Calculated properties

At the DFT-r2SCAN level, Al₂NiTa (I4/mmm) shows a density of states within about 0.2 eV of the Fermi energy of 0.606 states/eV per atom and an average electron speed at the Fermi level of 3.663 10⁵ m/s. According to MACE-MPA-0 (machine-learned potential), Mo₃Re₇ (P3m1) has a formation energy from the elements of 0.1 eV atom⁻¹. According to DFT (LDA), HAlO2 (Cmc21) (+1.6% biaxial strain in the (010) plane) has a strain energy of 4.965 meV atom⁻¹ and a half-trace of the in-plane stress tensor (compression negative) of 6.447 GPa. According to PET-MAD-S 1.6 (machine-learned potential), ordered Mg₀.₅Zn₀.₅Se₀.₇₅Te₀.₂₅ (P3m1) has an average volume per atom of 26 Å^3/atom. At the PET-OMAD-S (machine-learned potential) level, Al2AsSb (R3m) (+1% biaxial strain in the (11-20) plane) shows a frequency of the lowest Γ-point optical mode (negative values denote imaginary frequencies) of 61.16 cm^-1. At the PBE+U level, LiMnO₄P (Fdd2) (remark: not the ground state; doubtful: it includes the strain energy of another functional's geometry) shows an energy difference ΔE with respect to the Pnma phase of 48.31 meV atom⁻¹. According to r2SCANh, NaNiO₂ (P1̄) has a net magnetization of 0.0 Bohr magnetons per atom. At the PET-OMat-S (machine-learned potential) level, Ti2PdNiSi4 (Pm) shows an incompressibility of 125 GPa. According to DFT-PBEsol, HfNiSi2 (Pmn21) (+0.75% biaxial strain in the (001) plane) has an average volume per atom of 14 Å^3/atom. At the MACE-MPA-0 (machine-learned potential) level, Ba₂O₆SnZr (P4/mmm) shows a G_VRH of 82.25 GPa, a polycrystalline Young's modulus (Hill) of 206.5 GPa, a C11 of 259.4 GPa, a C12 of 78.09 GPa, a C13 of 80.84 GPa and a C33 of 267.4 GPa. At the DFT-PBE level, NbMoN2 (P-3m1) shows an average volume per atom of 10 Å^3/atom. At the DFT-HSE06 level, an isolated sheet of ordered Sn₀.₅Ge₀.₅Se (remark: doubtful: the k-points may have missed a band edge, or a crossing of bands) shows a calculated E_gap of 1.5 eV. At the DFT (LDA) level, an isolated sheet of GaS₂Tl (in-plane ε_xx = ε_yy = -1%) (remark: doubtful) shows an E_vac − E_VBM of 6.6 eV. According to rSCAN, ordered Ga₀.₅Al₀.₅As (Pmn2₁) (remark: doubtful: it includes the strain energy of another functional's geometry) has an energy relative to the ordered Cm structure of -0.298 meV atom⁻¹. At the DFT-HSE06 level, a sheet of GaSe shows an electron affinity χ of 3.2 eV. According to WC, BaSrCrBiSe6 (F-43m) has a net magnetization of 0.3 Bohr magnetons per atom. At the HSE06@PBE level, ordered W₀.₅Mo₀.₅SSe (P6̄m2) (+2% axial strain along [11̄00] at fixed cross-section) shows a calculated E_gap of 1.2 eV. Experiment gives W0.5Mo0.5SSe (alloy, P63/mmc) an optical gap of 1.74 eV (nanostructure, UV-Vis absorbance). According to DFT-r2SCAN, F₆Li₂Mn (P3̄m1) (remark: doubtful: it includes the strain energy of another functional's geometry) has a formation energy from the elements of -2.9 eV atom⁻¹. According to DFT-r2SCAN, an isolated sheet of SSc₆Se₄Te₄ has an average nearest-neighbor distance ⟨d_NN⟩ of 2.739 angstrom, a thickness t measured between outermost atomic centres of 6.656 angstrom, a unit-cell parameter a of 6.841 angstrom, a cell parameter along the b axis of 11.85 angstrom and a mean bond length between the Sc site and its 6 nearest neighbours of 2.795 angstrom. According to SCAN, theta-Al₂O₃ (under biaxial strain of -0.8% in the (001) plane) has a directionally averaged hole effective mass (harmonic mean) of 3.810 m0. According to DFT-PBE, NiSi₂Zr (Pmn2₁) (ε_[001] = -1.5%, uniaxial) has a unit-cell parameter a of 3.890 angstrom, a cell parameter along the b axis of 5.747 angstrom, a c-axis length of 5.150 angstrom, a mass density of 5.945 g/cm3, an average nearest-neighbor distance ⟨d_NN⟩ of 2.465 angstrom and a minimum first-shell coordination distance d_min of Ni of 2.377 angstrom. According to optB86b-vdW, Heusler InMnNi₂ (-2.4% biaxial strain parallel to (001), zero out-of-plane strain) has a net magnetization of 1.0 Bohr magnetons per atom. Measurements on unstrained InMnNi2 (Fm-3m) find a saturation moment per atom of 1.028 μB (5 K, SQUID magnetometry). At the AM05 level, Fe2Co3Ag3 (P4mm) (remark: doubtful) shows a spin polarisation in the vicinity of the Fermi level of -51.43 %. According to Stillinger-Weber (force field), ordered ZnS₀.₈₇₅Se₀.₁₂₅ (P3m1) (under biaxial strain of +0.75% in the (0001) plane) has an average volume per atom of 20 Å^3/atom. At the DFT-r2SCAN level, ordered MoSe₀.₂₅Te₁.₇₅ (P3m1) (+1.5% biaxial strain parallel to (0001), zero out-of-plane strain) (remark: doubtful) shows an average electron effective mass of 0.76 m0. According to SevenNet-l3i5+D3(BJ) (machine-learned potential), CaO₃Zr (P3m1) (under biaxial strain of -1% in the (0001) plane) has a strain energy of 2.436 meV atom⁻¹ and a half-trace of the in-plane stress tensor (compression negative) of -3.121 GPa. According to DFT-PBEsol, B2 MnNi (+4.5% [001]/[110] shear strain) has an average nearest-neighbor distance ⟨d_NN⟩ of 2.431 angstrom, a minimum first-shell coordination distance d_min of Ni of 2.431 angstrom and a distance from Ni to its farthest first-shell neighbor of 2.537 angstrom. At the DFT-PBE level, HfNiSi (F-43m) (at 16 GPa) shows an average volume per atom of 15 Å^3/atom. According to PBE+D2, MnFe2Co (Pmmm) (remark: doubtful: it includes the strain energy of another functional's geometry) has a formation energy from the elements of 0.0 eV atom⁻¹. According to DFT-HSE06, AgCl₄In (C2/m) (under biaxial strain of +0.75% in the (100) plane) has a calculated E_gap of 2.7 eV. At the DFT-PBE level, Ge3Si3N8 (R-3m) (+0.5% biaxial strain in the (0001) plane) shows a unit-cell parameter a of 5.719 angstrom, a c-axis length of 14.00 angstrom, a mass density of 5.202 g/cm3, an average nearest-neighbor distance ⟨d_NN⟩ of 1.913 angstrom, a minimum first-shell coordination distance d_min of Ge of 1.902 angstrom and a distance from Ge to its farthest first-shell neighbor of 1.985 angstrom. At the DFT-PBE level, CoNiRuSi₆ (P3m1) (under biaxial strain of +0.75% in the (0001) plane) shows a unit-cell parameter a of 3.867 angstrom, a c-axis length of 9.635 angstrom, a mass density of 5.153 g/cm3, an average nearest-neighbor distance ⟨d_NN⟩ of 2.340 angstrom, a minimum first-shell coordination distance d_min of Ru of 2.408 angstrom and a distance from Ru to its farthest first-shell neighbor of 2.517 angstrom.